Computed values

| compound | space group | case | experiment | theory | V/N [Å^3/atom] |
|---|---|---|---|---|---|
| KClF6 | R-3 | +2.25% uniaxial strain along [11-20] | - | DFT (PBEsol) | 15 |
| Sb<sub>4</sub>Te<sub>4</sub>SeS | P2/m, No. 10 | - | - | r2SCAN+D3(BJ) | 30 |
| alpha-Sn | Fd-3m | - | volume 34.19 Å³/atom (diffraction) | DFT (PBEsol) | 35 |
| ZrNbW<sub>2</sub>Ge<sub>2</sub> | P4mm, No. 99 | - | - | DFT-LDA | 16 |
| K5BrI4 | I4/mmm | - | - | PET-MAD-S 1.6 (machine-learned potential) | 43 |
| cadmium carbodiimide | R-3m, No. 166 | (0001) in-plane biaxial strain of +0.5% | unstrained CdCN2 (R-3m): volume 13.10 Å³/atom (diffraction) | rev-vdW-DF2 | 14 |
| Ca<sub>2</sub>Pt<sub>2</sub>Ga | C2/m, No. 12 | - | - | MACE-MPA-0 (machine-learned potential) | 22 |
| cesium tetrabromopalladate | I4/mmm, No. 139 | - | - | PET-OMAD-S (machine-learned potential) | 41 |